{"formula": "Al4Se3S", "sg": "P3m1", "xc": "PBE+D3(BJ)", "E_form [eV/atom]": -0.72}
{"formula": "PbSi2Ge3", "sg": "I-4m2", "xc": "DFT-PBEsol", "remark": "doubtful: it includes the strain energy of another functional's geometry", "E_form [eV/atom]": 0.18}
{"formula": "MoPt2-type Pt2V", "xc": "DFT-PBEsol", "E_form [eV/atom]": -0.58, "observed": "formation enthalpy = -111.6 kJ/mol (direct synthesis calorimetry at 1473 K)"}
{"formula": "Co2IrTa", "sg": "P4/mmm", "xc": "DFT-r2SCAN", "E_form [eV/atom]": -0.31}
{"formula": "Nb2TaP3", "sg": "P2/m", "xc": "DFT-r2SCAN", "E_form [eV/atom]": -0.65}
{"formula": "ordered Zr0.25Ti0.75Si", "sg": "Pm", "xc": "DFT-r2SCAN", "E_form [eV/atom]": -0.82}
{"formula": "ordered Ta0.75Nb0.25P", "sg": "Pmmm", "xc": "DFT-PBEsol", "E_form [eV/atom]": -0.56}
{"formula": "pretulite (ScPO4)", "xc": "DFT (LDA)", "E_form [eV/atom]": -3.25}
{"formula": "CsFeMo2O8", "sg": "P-3m1", "xc": "WC", "remark": "doubtful: it includes the strain energy of another functional's geometry", "E_form [eV/atom]": -1.91}
{"formula": "AlIn3N2As2", "sg": "R3m", "xc": "PET-MAD-S 1.6 (machine-learned potential)", "E_form [eV/atom]": -0.13}
{"formula": "NbBiK2O6", "sg": "P4/mmm", "xc": "DFT-PBE", "remark": "doubtful: it includes the strain energy of another functional's geometry", "E_form [eV/atom]": -1.79}
{"formula": "Ti2ZrHf2N5", "sg": "Cm", "xc": "DFT-PBE", "E_form [eV/atom]": -1.72}
{"formula": "Zn3Au", "sg": "P-6m2", "xc": "DFT-PBEsol", "E_form [eV/atom]": -0.08, "observed": "Zn3Au (Pm-3n): formation enthalpy = -93.8 kJ/mol (298 K)"}
{"formula": "Ge9Si", "sg": "Imm2", "xc": "DFT-PBE", "E_form [eV/atom]": 0.01}
{"formula": "PdAu4Cu3Sn4", "sg": "C2/m", "xc": "r2SCAN+D3(BJ)-ATM", "E_form [eV/atom]": -0.13}
{"formula": "ordered In1.5Ga0.5O3", "sg": "R3", "xc": "PBE+D3(BJ)", "E_form [eV/atom]": -1.69}
{"formula": "ZrGeSi2O8", "sg": "Imm2", "xc": "DFT-r2SCAN", "E_form [eV/atom]": -2.70}
{"formula": "BaCaZr2O6", "sg": "I-42m", "xc": "WC", "remark": "doubtful: it includes the strain energy of another functional's geometry", "E_form [eV/atom]": -3.35}
{"formula": "Mo2Ru2CAs3", "sg": "P3m1", "xc": "DFT (LDA)", "remark": "doubtful: it includes the strain energy of another functional's geometry", "E_form [eV/atom]": 0.10}
{"formula": "AlInBN3", "sg": "P3m1", "xc": "DFT-PBEsol", "E_form [eV/atom]": -0.42}
{"formula": "Sn2CoCu5", "sg": "Pmm2", "xc": "MACE-MPA-0 (machine-learned potential)", "E_form [eV/atom]": 0.04}
{"formula": "Zr2Ge2SeO", "sg": "P4mm", "xc": "DFT-r2SCAN", "E_form [eV/atom]": -1.30}
{"formula": "SnZnSc2", "sg": "P4/mmm", "xc": "SevenNet-l3i5 (machine-learned potential)", "remark": "doubtful: it relaxed to a cell whose proportions differ from the given one's by over 8%", "E_form [eV/atom]": -0.48}
{"formula": "HfZn2SiO6", "sg": "R3", "xc": "optB86b-vdW", "remark": "doubtful: it includes the strain energy of another functional's geometry", "E_form [eV/atom]": -2.56}
{"formula": "Ni3Co", "sg": "P63/mmc", "xc": "SCAN", "remark": "doubtful: it includes the strain energy of another functional's geometry", "E_form [eV/atom]": 0.02}
{"formula": "PtPdGe2", "sg": "Pmc21", "xc": "DFT-r2SCAN", "remark": "doubtful: it includes the strain energy of another functional's geometry", "E_form [eV/atom]": -0.46}
{"formula": "MgHgCu", "sg": "Imma", "xc": "r2SCAN+D3(BJ)", "remark": "doubtful: it includes the strain energy of another functional's geometry", "E_form [eV/atom]": -0.02}
{"formula": "Fe4N", "sg": "P-43m", "xc": "DFT-PBE", "remark": "doubtful: it includes the strain energy of another functional's geometry", "E_form [eV/atom]": 0.32, "observed": "formation enthalpy = -11.1 kJ/mol (cubic, 298 K)"}
{"formula": "ordered Sn0.5Ge0.5O2", "sg": "Pnc2", "xc": "vdW-DF-cx", "remark": "doubtful: it includes the strain energy of another functional's geometry", "E_form [eV/atom]": -1.78}
{"formula": "CuScOTe", "sg": "Pmm2", "xc": "MS2", "remark": "doubtful: it includes the strain energy of another functional's geometry", "E_form [eV/atom]": -1.40}
{"formula": "ZrTe2", "sg": "Cmce", "xc": "PBE+D3(BJ)", "E_form [eV/atom]": -0.86, "observed": "ZrTe2 (P-3m1): formation enthalpy = -294.1 kJ/mol (powder, 298.15 K, fluorine combustion calorimetry)"}
{"formula": "MnNa5O5", "sg": "C2/c", "case": "spin-polarized, FM", "xc": "DFT-r2SCAN", "remark": "doubtful: it includes the strain energy of another functional's geometry", "E_form [eV/atom]": -1.72}